1. HfTi7Si8 (space group Pm): r²SCAN formation energy per atom -0.8 eV atom⁻¹
2. Ba2PbTi3O9 (space group P4/mmm): LDA (remark: doubtful: it includes the strain energy of another functional's geometry) formation energy per atom -3.2 eV atom⁻¹
3. YTiO3 (space group R-3c): GGA-PBE (remark: doubtful: it includes the strain energy of another functional's geometry) formation energy per atom -3.1 eV atom⁻¹
4. CdSnO2 (space group P4/nmm): rev-vdW-DF2 formation energy per atom -1.1 eV atom⁻¹
5. SrNi2As2 (space group P4/nmm): r²SCAN (remark: doubtful: it includes the strain energy of another functional's geometry) formation energy per atom -0.7 eV atom⁻¹
6. Y3Sc4N7 (space group R-3m), R-3m order with 14% unlike pairs: PET-MAD-S 1.6 (machine-learned potential) formation energy per atom -2.1 eV atom⁻¹
7. Co2SSb2O (space group Pm): GGA-PBEsol (remark: doubtful: it includes the strain energy of another functional's geometry) formation energy per atom -0.3 eV atom⁻¹
8. ZrTi2N3 (space group C2/c): GGA-PBEsol formation energy per atom -1.9 eV atom⁻¹
9. As4P3Cl3 (space group Pc): PBE+D3 (remark: doubtful: it includes the strain energy of another functional's geometry) formation energy per atom -0.1 eV atom⁻¹
10. half-Heusler TbNiSb: MACE-MPA-0 (machine-learned potential) formation energy per atom -0.9 eV atom⁻¹
11. MoReTe4 (space group Cm): PBE+D3(BJ) formation energy per atom -0.1 eV atom⁻¹
12. HfNb (space group Cmmm): PET-OMat-S (machine-learned potential) formation energy per atom 0.1 eV atom⁻¹
13. CdSn2Zn3O6 (space group Pmm2): PBE+D3(BJ) formation energy per atom -1.1 eV atom⁻¹
14. TiWCo2 (space group P4/mmm): GGA-PBEsol formation energy per atom -0.1 eV atom⁻¹
15. Hf2TiCN2 (space group P3m1): TPSS (remark: doubtful: it includes the strain energy of another functional's geometry) formation energy per atom -1.6 eV atom⁻¹
16. PtNi (space group P-3m1): SevenNet-l3i5 (machine-learned potential) formation energy per atom 0.1 eV atom⁻¹; vs expt.: PtNi (P4/mmm): formation enthalpy -19 kJ/mol (298 K, calorimetry)